Task: estimate the PET-OMat-S (machine-learned potential) result for Ba2SrIn [P4/mmm] (remark: without LO-TO splitting).
Answer: top optical phonon 89 cm-1

Task: estimate the HSE06+D3 result for trigonal O5TeTi3 [P31m, No. 157] (remark: without LO-TO splitting).
Answer: top optical phonon 655 cm-1

Task: estimate the DFT-r2SCAN result for trigonal Sc2CH2 [P-3m1, No. 164] (under biaxial strain of +0.5% in the (0001) plane) (remark: without LO-TO splitting).
Answer: top optical phonon 1169 cm-1

Q: What does PET-OMAD-S+D3(BJ) (machine-learned potential) give for orthorhombic Se2TeZn3 [C222, No. 21] (remark: without LO-TO splitting)?
A: The top optical phonon is 227 cm-1.

Task: estimate the DFT-r2SCAN result for tetragonal Al2SrTe4 [I422, No. 97] (under biaxial strain of -1.5% in the (001) plane) (remark: without LO-TO splitting).
Answer: top optical phonon 352 cm-1

Q: What does DFT-r2SCAN give for monoclinic CGe3Si6Sn2 [C2, No. 5] (ε_biax = +1.6% in the (001) plane, all other strains zero) (remark: without LO-TO splitting)?
A: The top optical phonon is 604 cm-1.

Q: What does DFT-PBEsol give for monoclinic Ca6S5Se [C2/m, No. 12] (remark: without LO-TO splitting)?
A: The top optical phonon is 274 cm-1.

Q: What does MACE-MPA-0 (machine-learned potential) give for L10 PtZn (remark: without LO-TO splitting)?
A: The top optical phonon is 176 cm-1.

Task: estimate the DFT-r2SCAN result for rock salt sodium bromide (remark: without LO-TO splitting).
Answer: top optical phonon 139 cm-1
When NaBr (Fm-3m) is measured, the highest zone-centre phonon is 135 cm⁻¹ (film, far-infrared transmission).

Task: estimate the DFT-HSE06 result for SrCaAuSb [F-43m] (remark: without LO-TO splitting).
Answer: top optical phonon 149 cm-1

Q: What does DFT-PBEsol give for tetragonal Fe2MnNZn [P4/mmm, No. 123] (under biaxial strain of +1% in the (110) plane) (remark: without LO-TO splitting)?
A: The top optical phonon is 576 cm-1.

Q: What does r²SCAN+D3(BJ)-ATM give for 2H-CuO2Sc (remark: without LO-TO splitting)?
A: The top optical phonon is 752 cm-1.

Task: estimate the PET-OMAD-S+D3(BJ) (machine-learned potential) result for monoclinic Ga5InSSe5 [Cm, No. 8] (remark: without LO-TO splitting).
Answer: top optical phonon 325 cm-1

Q: What does DFT-HSE06 give for orthorhombic As2BaCdSr [Cmc21, No. 36] (under biaxial strain of -3% in the (001) plane) (remark: without LO-TO splitting)?
A: The top optical phonon is 194 cm-1.

Task: estimate the DFT-r2SCAN result for rhombohedral ordered GaP0.2Sb0.8 [R3m, No. 160] (remark: without LO-TO splitting).
Answer: top optical phonon 345 cm-1

Q: What does PET-OMat-S (machine-learned potential) give for rhombohedral Cd5Se8Sn3 [R-3m, No. 166] (under biaxial strain of -3% in the (0001) plane) (remark: without LO-TO splitting)?
A: The top optical phonon is 153 cm-1.

Q: What does DFT-PBEsol give for trigonal IrNaTe2 [P-3m1, No. 164] (remark: without LO-TO splitting)?
A: The top optical phonon is 186 cm-1.

Task: estimate the DFT-PBEsol result for rhombohedral Al2As5BGa2 [R3m, No. 160] (remark: without LO-TO splitting).
Answer: top optical phonon 632 cm-1

Q: What does DFT-r2SCAN give for WMo8 [I4/mmm] (+3.6% biaxial strain in the (100) plane, other dimensions held) (remark: without LO-TO splitting)?
A: The top optical phonon is 248 cm-1.

Q: What does DFT-HSE06 give for tetragonal AuBaGe3 [I4mm, No. 107] (remark: without LO-TO splitting)?
A: The top optical phonon is 204 cm-1.

Task: estimate the HISS result for Na3La3S3Te2Se [Cm] (remark: without LO-TO splitting).
Answer: top optical phonon 226 cm-1

Q: What does DFT-r2SCAN give for rhombohedral Al5As2Bi3 [R3m, No. 160] (remark: without LO-TO splitting)?
A: The top optical phonon is 353 cm-1.

Q: What does MACE-MPA-0 (machine-learned potential) give for orthorhombic MoTaW2 [Imm2, No. 44] (remark: without LO-TO splitting)?
A: The top optical phonon is 229 cm-1.

Task: estimate the Stillinger-Weber (force field) result for rhombohedral Cd3STe4Zn2 [R3m, No. 160] (remark: without LO-TO splitting).
Answer: top optical phonon 399 cm-1